DFT results

- Sr2CuGa (R3m): r²SCAN lattice parameter along the a axis 4.379 angstrom, lattice parameter c 24.29 angstrom, density ρ 3.810 g/cm3, average distance from each atom to its closest neighbor 2.889 angstrom
- Al2Ga2S5Se (C2), +0.75% biaxial strain in the (001) plane: HSE lattice parameter along the a axis 10.77 angstrom, b-axis length 6.159 angstrom, lattice parameter c 6.663 angstrom, density ρ 3.925 g/cm3, average distance from each atom to its closest neighbor 2.397 angstrom, shortest center-to-vertex distance in the Se coordination polyhedron 2.522 angstrom
- V2MoSn (Ama2), +1.5% biaxial strain in the (010) plane: r²SCAN lattice parameter along the a axis 5.055 angstrom, b-axis length 6.940 angstrom, lattice parameter c 7.191 angstrom, density ρ 8.334 g/cm3, average distance from each atom to its closest neighbor 2.551 angstrom, shortest center-to-vertex distance in the Sn coordination polyhedron 2.754 angstrom
- TlH2N (P21/m): r²SCAN+rVV10 lattice parameter along the a axis 5.555 angstrom, b-axis length 3.493 angstrom, lattice parameter c 5.619 angstrom, density ρ 6.920 g/cm3, average distance from each atom to its closest neighbor 1.380 angstrom, conventional-cell β 104.0 deg
- Hg3WN4 (I-42m): r²SCAN lattice parameter along the a axis 5.093 angstrom, lattice parameter c 9.980 angstrom, density ρ 10.80 g/cm3, average distance from each atom to its closest neighbor 2.043 angstrom, shortest center-to-vertex distance in the N coordination polyhedron 1.881 angstrom
- PdPt3Se8 (R-3): r²SCAN lattice parameter along the a axis 8.782 angstrom, lattice parameter c 10.67 angstrom, density ρ 9.255 g/cm3, average distance from each atom to its closest neighbor 2.550 angstrom, shortest center-to-vertex distance in the Se coordination polyhedron 2.543 angstrom, distance from selenium to the furthest atom in its first coordination sphere 2.899 angstrom
- Fe5Ge2 (C2/m), no spin: r²SCAN lattice parameter along the a axis 7.815 angstrom, b-axis length 3.480 angstrom, lattice parameter c 5.687 angstrom, density ρ 9.173 g/cm3, average distance from each atom to its closest neighbor 2.435 angstrom
- beta-beryllium oxide: GGA-PBEsol lattice parameter along the a axis 4.614 angstrom, lattice parameter c 2.690 angstrom, density ρ 2.901 g/cm3, average distance from each atom to its closest neighbor 1.618 angstrom, smallest separation between any beryllium atom and another atom 1.618 angstrom; vs observed: a = 4.75, c = 2.74 Å (β, high-temperature phase, prepared at 2100 C, X-ray diffraction), density = 2.69 g/cm³ (beta, tetragonal)
- BaCoO2 (Cmme), -1.5% biaxial strain in the (010) plane: GGA-PBEsol lattice parameter along the a axis 5.349 angstrom, b-axis length 5.500 angstrom, lattice parameter c 7.543 angstrom, density ρ 6.831 g/cm3, average distance from each atom to its closest neighbor 2.125 angstrom, shortest center-to-vertex distance in the Ba coordination polyhedron 2.579 angstrom
- Ba2ZnAl (Imm2), -1.5% biaxial strain in the (100) plane: r²SCAN lattice parameter along the a axis 4.097 angstrom, b-axis length 5.695 angstrom, lattice parameter c 10.95 angstrom, density ρ 4.771 g/cm3, average distance from each atom to its closest neighbor 3.018 angstrom
- C18H10Cl2 (P-1), at 1 GPa: HSE06+D3 lattice parameter along the a axis 3.733 angstrom, b-axis length 8.416 angstrom, lattice parameter c 19.29 angstrom, density ρ 1.650 g/cm3, average distance from each atom to its closest neighbor 1.206 angstrom, shortest center-to-vertex distance in the Cl coordination polyhedron 1.716 angstrom; vs observed: C18H10Cl2 (P-1): a = 3.861, b = 8.664, c = 19.686 Å (single crystal, 293 K, single-crystal X-ray diffraction, on the paper's own axes)
- rock-salt titanium carbide: r²SCAN lattice parameter along the a axis 4.333 angstrom, density ρ 4.889 g/cm3, average distance from each atom to its closest neighbor 2.167 angstrom, shortest center-to-vertex distance in the C coordination polyhedron 2.167 angstrom, distance from carbon to the furthest atom in its first coordination sphere 2.167 angstrom; vs observed: a = 4.329 Å (face-centred cubic), density = 4.94 g/cm³ (fcc)
- BeMn3Te4 (P-4m2), +0.75% uniaxial strain along [110]: r²SCAN lattice parameter along the a axis 4.322 angstrom, lattice parameter c 12.54 angstrom, density ρ 4.848 g/cm3, average distance from each atom to its closest neighbor 2.646 angstrom, shortest center-to-vertex distance in the Mn coordination polyhedron 2.712 angstrom, distance from manganese to the furthest atom in its first coordination sphere 2.731 angstrom
- Hf2Zr2CN3 (P3m1), at 4.5 GPa: r²SCAN lattice parameter along the a axis 3.166 angstrom, lattice parameter c 10.92 angstrom, density ρ 10.40 g/cm3, average distance from each atom to its closest neighbor 2.259 angstrom, shortest center-to-vertex distance in the Zr coordination polyhedron 2.263 angstrom, distance from zirconium to the furthest atom in its first coordination sphere 2.333 angstrom
- Zr3Pd2Si4 (C2/m): r²SCAN lattice parameter along the a axis 10.19 angstrom, b-axis length 3.973 angstrom, lattice parameter c 7.891 angstrom, density ρ 6.637 g/cm3, average distance from each atom to its closest neighbor 2.497 angstrom, conventional-cell β 110.3 deg
- Ga3Al5N7P (P3m1): r²SCAN lattice parameter along the a axis 3.208 angstrom, lattice parameter c 21.09 angstrom, density ρ 4.179 g/cm3, average distance from each atom to its closest neighbor 1.928 angstrom
- C14H14N4O6 (P-1), at 6 GPa: r²SCAN+D3(BJ) lattice parameter along the a axis 3.265 angstrom, b-axis length 7.157 angstrom, lattice parameter c 12.07 angstrom, density ρ 2.004 g/cm3, average distance from each atom to its closest neighbor 1.129 angstrom, shortest center-to-vertex distance in the H coordination polyhedron 1.016 angstrom; vs observed: C14H14N4O6 (P-1): a = 3.671, b = 7.603, c = 12.478 Å (single crystal, 100 K, single-crystal X-ray diffraction, on the paper's own axes)
- C3BrN (P2_1/m), at 4 GPa: HSE06+D3 lattice parameter along the a axis 4.818 angstrom, b-axis length 5.648 angstrom, lattice parameter c 5.827 angstrom, density ρ 2.760 g/cm3, average distance from each atom to its closest neighbor 1.297 angstrom, shortest center-to-vertex distance in the C coordination polyhedron 1.158 angstrom
- C20H16Br2 (P-1), at 6 GPa: HSE06+D3 lattice parameter along the a axis 3.772 angstrom, b-axis length 7.082 angstrom, lattice parameter c 12.00 angstrom, density ρ 2.204 g/cm3, average distance from each atom to its closest neighbor 1.174 angstrom, shortest center-to-vertex distance in the H coordination polyhedron 1.076 angstrom
- C18H16N2O4 (P-1), at 4.5 GPa: r²SCAN+D3(BJ) lattice parameter along the a axis 5.554 angstrom, b-axis length 7.092 angstrom, lattice parameter c 8.307 angstrom, density ρ 1.741 g/cm3, average distance from each atom to its closest neighbor 1.124 angstrom, shortest center-to-vertex distance in the H coordination polyhedron 1.076 angstrom; vs observed: C18H16N2O4 (P-1): a = 5.741, b = 8.219, c = 8.838 Å (single crystal, 293 K, single-crystal X-ray diffraction, on the paper's own axes)
- Mn5FeC2 (Pmn21), at 4 GPa: r²SCAN lattice parameter along the a axis 6.551 angstrom, b-axis length 4.895 angstrom, lattice parameter c 4.386 angstrom, density ρ 8.373 g/cm3, average distance from each atom to its closest neighbor 1.951 angstrom, shortest center-to-vertex distance in the C coordination polyhedron 1.927 angstrom
- Ti3SnO8 (P2), -0.75% uniaxial strain along [100]: r²SCAN lattice parameter along the a axis 4.570 angstrom, b-axis length 5.611 angstrom, lattice parameter c 4.995 angstrom, density ρ 5.061 g/cm3, average distance from each atom to its closest neighbor 1.905 angstrom, shortest center-to-vertex distance in the Ti coordination polyhedron 1.860 angstrom
- Zr4N3 (R3m), -0.8% biaxial strain in the (0001) plane: r²SCAN lattice parameter along the a axis 3.211 angstrom, lattice parameter c 32.25 angstrom, density ρ 7.040 g/cm3, average distance from each atom to its closest neighbor 2.267 angstrom, shortest center-to-vertex distance in the Zr coordination polyhedron 2.240 angstrom, distance from zirconium to the furthest atom in its first coordination sphere 2.340 angstrom
- BaCo2Si (P6_3/mmc), -2.4% biaxial strain in the (0001) plane: GGA-PBEsol lattice parameter along the a axis 3.930 angstrom, density ρ 6.307 g/cm3, average distance from each atom to its closest neighbor 2.480 angstrom, shortest center-to-vertex distance in the Co coordination polyhedron 2.285 angstrom, distance from cobalt to the furthest atom in its first coordination sphere 2.335 angstrom
- NbMoIr6 (P-6m2): r²SCAN lattice parameter along the a axis 5.533 angstrom, lattice parameter c 4.424 angstrom, density ρ 19.00 g/cm3, average distance from each atom to its closest neighbor 2.722 angstrom, shortest center-to-vertex distance in the Ir coordination polyhedron 2.712 angstrom, distance from iridium to the furthest atom in its first coordination sphere 2.821 angstrom
- spinel ZnGa2O4 (Fd-3m): HSE lattice parameter along the a axis 8.351 angstrom, density ρ 6.131 g/cm3, average distance from each atom to its closest neighbor 1.984 angstrom, shortest center-to-vertex distance in the Zn coordination polyhedron 1.981 angstrom, distance from zinc to the furthest atom in its first coordination sphere 1.981 angstrom; vs observed: a = 8.34 Å (H1_1 (spinel type), diffraction), density = 6.17 g/cm³ (spinel, single crystal)
- ZnCdHg3S2Te3 (Pm), +1% biaxial strain in the (001) plane: r²SCAN lattice parameter along the a axis 7.700 angstrom, b-axis length 4.429 angstrom, lattice parameter c 18.02 angstrom, density ρ 6.703 g/cm3, average distance from each atom to its closest neighbor 2.621 angstrom, shortest center-to-vertex distance in the S coordination polyhedron 2.321 angstrom
- Ca2Rh3Zn (R-3m), +2% uniaxial strain along [0001]: r²SCAN lattice parameter along the a axis 5.413 angstrom, lattice parameter c 12.69 angstrom, density ρ 7.027 g/cm3, average distance from each atom to its closest neighbor 2.779 angstrom, shortest center-to-vertex distance in the Zn coordination polyhedron 2.630 angstrom, distance from zinc to the furthest atom in its first coordination sphere 2.630 angstrom
- Sb3Se4 (R-3m): r²SCAN+D3(BJ) lattice parameter along the a axis 4.197 angstrom, lattice parameter c 37.11 angstrom, density ρ 5.995 g/cm3, average distance from each atom to its closest neighbor 2.838 angstrom, shortest center-to-vertex distance in the Sb coordination polyhedron 2.789 angstrom, distance from antimony to the furthest atom in its first coordination sphere 3.057 angstrom
- gamma-nickel orthosilicate, -1% uniaxial strain along [111]: HSE lattice parameter along the a axis 8.037 angstrom, density ρ 5.360 g/cm3, average distance from each atom to its closest neighbor 1.768 angstrom, shortest center-to-vertex distance in the Si coordination polyhedron 1.652 angstrom, distance from silicon to the furthest atom in its first coordination sphere 1.654 angstrom, mean lateral strain ε_lat 0.294 %; vs observed: unstrained Ni2SiO4 (Fd-3m): a = 8.044 Å (single crystal, 296 K, single-crystal X-ray diffraction at 23 C); unstrained Ni2SiO4 (spinel, Fd-3m): density = 5.35 g/cm³ (298 K, X-ray)
- SrPb2Te2Se (Immm): r²SCAN lattice parameter along the a axis 4.583 angstrom, b-axis length 6.462 angstrom, lattice parameter c 13.75 angstrom, density ρ 6.819 g/cm3, average distance from each atom to its closest neighbor 3.189 angstrom
- Pb3Hg2S4Te (R3m), at 2 GPa: r²SCAN lattice parameter along the a axis 4.146 angstrom, lattice parameter c 50.32 angstrom, density ρ 8.504 g/cm3, average distance from each atom to its closest neighbor 2.889 angstrom, shortest center-to-vertex distance in the Hg coordination polyhedron 2.799 angstrom, distance from mercury to the furthest atom in its first coordination sphere 2.986 angstrom